Computed values

rutile vanadium dioxide, +3.38% shear strain between [110] and [001]; HSE06 hybrid DFT; net moment: 0.33 μB/atom
Ga2Mn3Si in Cmmm, on the lattice of Mn3Al2Si; DFT-LDA; net moment: 1.08 μB/atom
NbTiCr2N4 in P2/m, spins parallel; DFT (PBEsol); net moment: 0.45 μB/atom
Np2KS6 in Immm; DFT-LDA; net moment: 0.78 μB/atom
VSrO2H in P4/mmm; HSE06 hybrid DFT; net moment: 0.00 μB/atom
Li4FeN2 in Immm; DFT (PBEsol) (remark: doubtful: this method may have relaxed the cell to another structure than the given one); net moment: 0.18 μB/atom
Fe2CoSi in Fm-3m; HSE06 hybrid DFT; net moment: 1.75 μB/atom; vs experimental value: saturation moment per atom = 1.3 μB (polycrystal, 1.8 K, SQUID saturation magnetization)
Cu8FeCo in Cmmm; DFT (PBEsol); net moment: 0.42 μB/atom
CoPd2Ni2 in I4mm; HSE12; net moment: 0.99 μB/atom
BiPd9Fe2 in I4/mmm, I4/mmm order with 56% unlike pairs; DFT (PBEsol); net moment: 0.74 μB/atom
Pt2VTiSe8 in P2/m, on the lattice of ZrVPt2Se8; GAM; net moment: 0.10 μB/atom
FePtCo4 in Pmm2; optB88-vdW; net moment: 1.57 μB/atom